Calculated properties

formula & symmetry & system & theory & remark & result & expt. \\
\hline
tetragonal LiYTe$_{2}$ & I4$_{1}$/amd & - & r²SCAN & - & formation enthalpy -1.5 eV atom⁻¹ & - \\
BaMn2Sb2 & I4/mmm & +3% uniaxial strain along [100] & MACE-MPA-0 (machine-learned potential) & not the ground state & lowest optical-branch frequency at the BZ center (negative for an imaginary mode) 44.39 cm⁻¹ & - \\
hexagonal Hf$_{2}$GaN & P6$_{3}$/mmc & - & r2SCAN+SOC & - & V/N 15 Å3/atom & - \\
K2NiF4-type Ca2SiO4 & I4/mmm & +3% shear strain between [001] and [100] & GGA-PBEsol & without LO-TO splitting & ω$_{max}$(Γ) 737 cm⁻¹ & - \\
rhombohedral Al$_{4}$C$_{3}$ & - & uniaxial [1$\bar{1}$00] strain of -0.5% & DFT-LDA & - & V/N 11 Å3/atom & unstrained Al4C3 (R-3m): volume = 11.42 Å³/atom (diffraction) \\
orthorhombic Zn$_{5}$Se$_{2}$S$_{2}$Te & Imm2 & - & DFT-LDA & - & reciprocal of the direction-averaged inverse hole effective mass 0.285 m0 & - \\
GaSF & R3m & at 2 GPa & rVV10 & - & V/N 18 Å3/atom & - \\
MgSbSe2I & C2/m & -0.8% uniaxial strain along [100] & GGA-PBEsol & - & V/N 27 Å3/atom & - \\
Ga$_{4}$InAlP$_{2}$Sb$_{4}$ & No. 8 & - & r2SCAN-L & - & density of electronic states g(E) within roughly 0.4 eV on either side of the Fermi level 0.069 states/eV per atom & - \\
Ba10CaLa & I4/mmm & +2% biaxial strain in the (100) plane & GGA-PBEsol & - & lowest optical-branch frequency at the BZ center (negative for an imaginary mode) 23.98 cm⁻¹ & - \\
orthorhombic Pb$_{4}$Se$_{2}$STe & Cmmm & - & DFT-LDA & - & calculated E$_{g}$ 0.0 eV & - \\
tetragonal MgPtPd$_{2}$ & P4/mmm & - & r²SCAN & - & density of electronic states g(E) within roughly 0.2 eV on either side of the Fermi level 0.874 states/eV per atom; free-carrier plasma energy averaged over all directions 6.194 eV; ħω_p,ab 5.905 eV; c-axis Drude plasma frequency 6.735 eV; direction-averaged ρλ 7.162 10⁻¹⁶ Ω m²; in-plane ρ$_{0}$ × λ (⊥ c) 7.706 10⁻¹⁶ Ω m² & - \\
LaCO3F & P-62m & +1.2% shear strain between [0001] and [11-20] & HSE & - & calculated E$_{g}$ 6.8 eV & - \\
rhombohedral In$_{3}$Al$_{2}$N$_{2}$P$_{3}$ & R3m & - & PET-OMAD-S (machine-learned potential) & - & elastic stiffness coefficient c$_{44}$ 30.41 GPa; Poisson's ratio ν$_{H}$ in the Hill approximation 0.315; H$_{V}$ (empirical estimate) 5.674 GPa; longitudinal acoustic velocity (polycrystalline average) 5.558 km s⁻¹; speed of sound (shear waves, polycrystal) 2.887 km s⁻¹; Debye temperature (elastic) 359.7 K & - \\
monoclinic NiAu$_{2}$Ag & Cm & - & GGA-PBEsol & - & calculated E$_{g}$ 0.0 eV & - \\
tetragonal AgInAt$_{4}$ & I$\bar{4}$ & - & GGA-PBEsol & - & elastic stiffness coefficient c$_{13}$ 8.05 GPa; elastic stiffness coefficient c$_{33}$ 14.84 GPa; elastic stiffness coefficient c$_{44}$ 7.47 GPa; Poisson's ratio ν$_{H}$ in the Hill approximation 0.268; longitudinal acoustic velocity (polycrystalline average) 1.489 km s⁻¹; speed of sound (shear waves, polycrystal) 0.838 km s⁻¹ & - \\
LaOsSi3 & I4mm & -3% biaxial strain in the (001) plane, other dimensions held & HSE & - & density of electronic states g(E) within roughly 0.2 eV on either side of the Fermi level 0.295 states/eV per atom; total energy per atom referenced to zero strain 32.05 meV/atom; mean in-plane normal stress in the tension-positive convention -10.18 GPa & - \\
tetragonal ZnLa$_{2}$N$_{2}$ & I4/mmm & at the lattice parameters of MgLa$_{2}$N$_{2}$ & GGA-PBEsol & - & density of electronic states g(E) within roughly 0.2 eV on either side of the Fermi level 0.310 states/eV per atom; free-carrier plasma energy averaged over all directions 3.707 eV; ħω_p,ab 2.947 eV; c-axis Drude plasma frequency 4.884 eV; direction-averaged ρλ 21.80 10⁻¹⁶ Ω m²; in-plane ρ$_{0}$ × λ (⊥ c) 30.69 10⁻¹⁶ Ω m² & - \\
Sb2OSTe & C2/m & - & rVV10 & - & reciprocal of the direction-averaged inverse hole effective mass 0.319 m0; G$_{H}$ 14.16 GPa; modulus of elasticity (Hill average) 36.27 GPa; highest Γ-point phonon frequency of the simulation cell 527.5 cm⁻¹; Poisson's ratio ν$_{H}$ in the Hill approximation 0.281 & - \\
monoclinic In$_{2}$AlGaSe$_{4}$ & C2 & - & PBEsol+D3 & doubtful: it relaxed to a cell whose proportions differ from the given one's by over 8% & calculated E$_{g}$ 0.0 eV & - \\
cubic In$_{4}$P$_{3}$Te & Pm$\bar{3}$m & - & HSE & - & calculated E$_{g}$ 0.0 eV & - \\
tetragonal PtAgCu$_{2}$ & I4/mmm & - & EAM (force field) & - & elastic stiffness coefficient c$_{44}$ 78.07 GPa; Poisson's ratio ν$_{H}$ in the Hill approximation 0.357; longitudinal acoustic velocity (polycrystalline average) 3.911 km s⁻¹; speed of sound (shear waves, polycrystal) 1.843 km s⁻¹; Debye temperature (elastic) 259.3 K & - \\
hexagonal ScAl$_{2}$N$_{3}$ & P$\bar{6}$m2 & - & GGA-PBEsol & - & V/N 11 Å3/atom & - \\
rhombohedral Ba$_{4}$As$_{2}$HBr & R$\bar{3}$m & - & r2SCAN+D4 & - & lowest optical-branch frequency at the BZ center (negative for an imaginary mode) 34.31 cm⁻¹; average ε$_{∞}$ 5.830; directionally averaged long-wavelength refractive index 2.415 & - \\